{"compound": "CuAu-ordered GaAlN2", "space_group": "P-4m2, No. 115", "method": "MS2", "hole mass (harmonic mean over directions) [m_e]": 0.500}
{"compound": "WMoS3Te", "space_group": "P3m1, No. 156", "method": "PET-OMat-S+D3(BJ) (machine-learned potential)", "volume [Å³ per atom]": 19.0}
{"compound": "CuIn2Sn2", "space_group": "C2/c, No. 15", "system": "-0.5% biaxial strain parallel to (100)", "method": "PBEsol", "volume [Å³ per atom]": 22.7}
{"compound": "CaF2-type PtAl2", "system": "-1% biaxial strain parallel to (001)", "method": "PBEsol", "remark": "without LO-TO splitting", "top optical phonon [cm⁻¹]": 310}
{"compound": "RbKO", "space_group": "P4/nmm, No. 129", "method": "MACE-MPA-0 (machine-learned potential)", "volume [Å³ per atom]": 25.6}
{"compound": "β-Si3N4", "space_group": "P6_3/m, No. 176", "system": "shear strain of +1.5% between the [11-20] and [1-100] directions", "method": "GFN1-xTB (tight binding)", "hole mass (harmonic mean over directions) [m_e]": 1.702, "energy relative to the unstrained cell [meV/atom]": 0.639, "shear stress [GPa]": 1.203}
{"compound": "Al3GaO6", "space_group": "Cm, No. 8", "system": "+4.5% biaxial strain parallel to (010)", "method": "PBE", "lowest optical phonon at the zone centre (negative if imaginary) [cm⁻¹]": 140.0}
{"compound": "Pt3Zn7", "space_group": "Im-3m, No. 229", "method": "r²SCAN", "volume [Å³ per atom]": 17.0}
{"compound": "ZnIn2Se4", "space_group": "Fd-3m", "method": "PBE+D4", "energy of formation [eV per atom]": -0.54}
{"compound": "TaNbC2", "space_group": "P4/mmm", "system": "on the lattice of TaNbN2", "method": "r²SCAN", "mean Fermi velocity [10⁵ m/s]": 9.235}
{"compound": "VNbO4", "space_group": "Cmmm, No. 65", "system": "-1% biaxial strain parallel to (100)", "method": "PBE", "longest distance from V to its first shell of neighbours [Å]": 1.987, "strain normal to the (100) plane [%]": 0.345}
{"compound": "LaB6", "space_group": "Pm-3m", "system": "at 4 GPa", "experiment": "LaB6 (Pm-3m) at ambient pressure: volume 10.26 Å³/atom (diffraction)", "method": "MACE-MPA-0 (machine-learned potential)", "volume [Å³ per atom]": 10.2}
{"compound": "GeSi9", "space_group": "R3m, No. 160", "system": "+1.5% biaxial strain parallel to (0001)", "method": "Tersoff (force field)", "volume [Å³ per atom]": 20.7}
{"compound": "Nb3Mn8Al", "space_group": "P3m1", "system": "-2% biaxial strain in the (0001) plane", "method": "PBE", "lattice constant a [Å]": 4.669, "lattice constant c [Å]": 8.015, "density [g/cm³]": 8.177, "mean distance to the nearest neighbour [Å]": 2.444, "shortest distance from Al to its first shell of neighbours [Å]": 2.740, "longest distance from Al to its first shell of neighbours [Å]": 2.878}
{"compound": "CaSrFeBiO6", "space_group": "F-43m", "system": "at 4 GPa", "method": "HSE06", "net moment [μB per atom]": 0.34}
{"compound": "InAlSe3", "space_group": "P63/mmc", "method": "PET-OMat-S (machine-learned potential)", "elastic constant C44 [GPa]": 30.17}